Calculated properties

r2SCAN meta-GGA predicts that monoclinic SnHfO4 (space group C2/m, No. 12) has a lattice constant a of 11.15 Å, a cell length b of 3.993 Å, a c of 7.958 Å, a mass per unit volume of 7.260 g cm⁻³, an average nearest-neighbor distance ⟨d_NN⟩ of 2.048 Å and a lattice angle β of the conventional cell of 111.2 deg. rVV10 gives a two-dimensional (2D) nanosheet of rhombohedral ordered InSe0.5S0.5 (space group R3m, No. 160) (2-layer slab) (remark: doubtful) an ionization potential of 6.15 eV. HSE03 predicts that a two-dimensional (2D) nanosheet of CdI2-type SnSe2 (4-layer slab) has a computed band gap of 1.02 eV. When bulk SnSe2 (P-3m1) is measured, the band gap is 1.2 eV (300 K, optical absorption). PET-OMat-S+D3(BJ) (machine-learned potential) predicts that a two-dimensional (2D) nanosheet of monoclinic In6Se5S (space group Cm, No. 8) (1 monolayer) has a ΔE_f of -0.44 eV per atom. DFT (PBEsol) predicts that MgCoGeO4 (space group Imma) has a computed widest DOS gap near the Fermi level E_F of 0.698 eV and a computed E_LUMO − E_HOMO of 0.551 eV. HSE06@PBE gives monoclinic Bi3SbS2TeSe3 (space group Cm, No. 8) a computed lowest direct bandgap of 0.609 eV. DFT (PBEsol) predicts that Te substituting for Br in Cs3Rb3Cl3IBr2 (space group Cmm2) (1 in 6) (remark: doubtful) has a largest atomic spin magnetic moment of 0.595 μB. DFT (PBEsol) predicts that a (001)-oriented surface of B20 SnRh (slab thickness = 10.2 Å) has a N(E) within ~0.2 eV of E_F of 0.524 states/eV per atom. WC predicts that ferroelectric LiTaO3 (space group R3c) (remark: doubtful: it includes the strain energy of another functional's geometry) has a ΔE_f of -2.87 eV per atom. As measured, it has a formation enthalpy of -1416 kJ/mol (rhombohedral, powder, 298 K, oxide melt solution calorimetry with thermochemical cycle). DFT (PBE) gives Se replacing S in lautite (CuAsS) (space group Pnma, No. 62) (on 1 of 8 sublattice sites) a N(E) within ~0.4 eV of E_F of 0.113 states/eV per atom. DFT-LDA gives a sheet of Ga2TeSe (space group R3m) (2 layers) (remark: doubtful) an ionization potential of 5.09 eV. PET-OMat-S (machine-learned potential) predicts that the neutral Zr vacancy in hexagonal ZrN (space group P63/mmc, No. 194) (Zr-rich chemical potentials, 36 atoms per supercell, biaxial ε_∥ = +1.5% in (0001)) has a formation energy of 4.01 eV. DFT-LDA predicts that a (11-20)-oriented surface of rhombohedral Zn3Cd2S3Se2 (space group R3m, No. 160) (slab thickness = 3.9 Å) has an ionization potential of 6.16 eV. MACE-MPA-0 (machine-learned potential) gives orthorhombic TaTiO4 (space group Cmmm, No. 65) a volume of 11.4 Å³ per atom. PBE+D3(BJ) predicts that monoclinic Bi2Sb2S3Te3 (space group Cm, No. 8) has a lattice constant a of 19.41 Å, a cell length b of 4.141 Å, a c of 7.169 Å, a mass per unit volume of 6.613 g cm⁻³, an average nearest-neighbor distance ⟨d_NN⟩ of 2.824 Å and a lattice angle β of the conventional cell of 96.28 deg. HSE06@PBE gives a (100)-oriented surface of tetragonal LiBGeO4 (space group I-4, No. 82) (slab thickness = 6.8 Å) an electron affinity (EA) of 3.41 eV.